Simulation summary

* B1 GaP: DFT-PBEsol volume 16.5 Å³/atom [experiment: GaP (F-43m): volume 20.24 Å³/atom (diffraction)]
* SnSi5C2Ge4 (space group Cm), +0.8% uniaxial strain along [100]: GFN1-xTB (tight binding) volume 19.0 Å³/atom
* WRuN (space group I-4m2): MACE-MPA-0 (machine-learned potential) volume 11.7 Å³/atom
* alpha-SnO (space group P4/nmm): r2SCAN+rVV10 volume 17.2 Å³/atom [experiment: volume 17.46 Å³/atom (diffraction)]
* Mn2SeTe (space group P4/mmm): DFT-PBE (remark: not the ground state) volume 21.9 Å³/atom
* CdSrF4 (space group P4/mmm): PW91 volume 15.1 Å³/atom
* Zn4SeTe3 (space group P3m1): PET-OMAD-S (machine-learned potential) volume 26.6 Å³/atom
* MoTa5N6 (space group Pmm2): DFT-PBEsol volume 10.5 Å³/atom
* FeCoPt (space group Imm2), -1% uniaxial strain along [010]: CHGNet 0.3.0 (machine-learned potential) (remark: doubtful: it relaxed to a cell whose proportions differ from the given one's by over 8%) volume 12.9 Å³/atom
* MoTi (space group R-3m): PET-MAD-S 1.6 (machine-learned potential) (remark: doubtful: it relaxed to a cell whose proportions differ from the given one's by over 8%) volume 16.3 Å³/atom
* Ga3InS4 (space group P3m1), +2% biaxial strain in the (0001) plane: PET-MAD-S 1.6+D3(BJ) (machine-learned potential) volume 23.2 Å³/atom
* gamma-Si3N4 (space group Fd-3m): GFN1-xTB (tight binding) volume 9.0 Å³/atom [experiment: Si3N4 (P63/m): volume 10.39 Å³/atom (200 K, diffraction)]
* Sn2CuAu (space group P-31m): DFT-PBEsol volume 20.5 Å³/atom
* Ga3ScO6 (space group Cm), +2% biaxial strain in the (001) plane: GFN1-xTB (tight binding) volume 11.1 Å³/atom
* In2CaSi2 (space group P4mm): PET-MAD-S 1.6 (machine-learned potential) volume 28.2 Å³/atom
* Cr2VN3 (space group R32): DFT-PBE volume 8.2 Å³/atom
* MoHfN2 (space group P-3m1), +2.25% uniaxial strain along [1-100]: DFT-r2SCAN volume 11.0 Å³/atom
* Ag5PS4I2 (space group Amm2), -1% biaxial strain in the (001) plane: r2SCAN+D3(BJ) volume 23.5 Å³/atom
* GaInO3 (space group Cm): SevenNet-l3i5+D3(BJ) (machine-learned potential) volume 12.2 Å³/atom [experiment: GaInO3 (P63/mmc): volume 11.42 Å³/atom (diffraction)]
* CoPdLa2Si4 (space group Amm2), at 4 GPa: MACE-MPA-0 (machine-learned potential) volume 18.1 Å³/atom
* CsCl-type AuMg: DFT-PBEsol volume 17.3 Å³/atom [experiment: volume 17.31 Å³/atom (diffraction)]
* CoTi2O4 (space group Fd-3m): DFT-r2SCAN volume 10.8 Å³/atom
* ZrTaWSi6 (space group P2): PET-OMAD-S (machine-learned potential) volume 14.5 Å³/atom
* TiOF2 (space group P4/mmm), at 1.5 GPa: PET-OMAD-S (machine-learned potential) volume 13.8 Å³/atom
* MoNbS4 (space group P-6m2), -0.5% uniaxial strain along [1-100]: GFN1-xTB (tight binding) volume 17.0 Å³/atom
* Ga5As4Sb (space group Cm), +3% uniaxial strain along [010]: GFN1-xTB (tight binding) volume 25.3 Å³/atom
* Pt3Ni5Si4 (space group P3m1), +1.5% biaxial strain in the (10-10) plane: DFT-PBEsol volume 12.5 Å³/atom
* Mg4NSbBr2 (space group I-4m2): DFT (LDA) volume 20.7 Å³/atom
* Ca3SiTe (space group P-6m2): WC volume 29.3 Å³/atom
* NiCoWSi6 (space group P3m1): DFT-PBEsol volume 13.7 Å³/atom
* TiZrSr2O6 (space group Amm2), at 2 GPa: rigid-ion Morse (force field) (remark: doubtful) volume 13.2 Å³/atom
* GeSb2Te4 (space group I-4m2), at 2 GPa: MACE-MPA-0 (machine-learned potential) volume 30.6 Å³/atom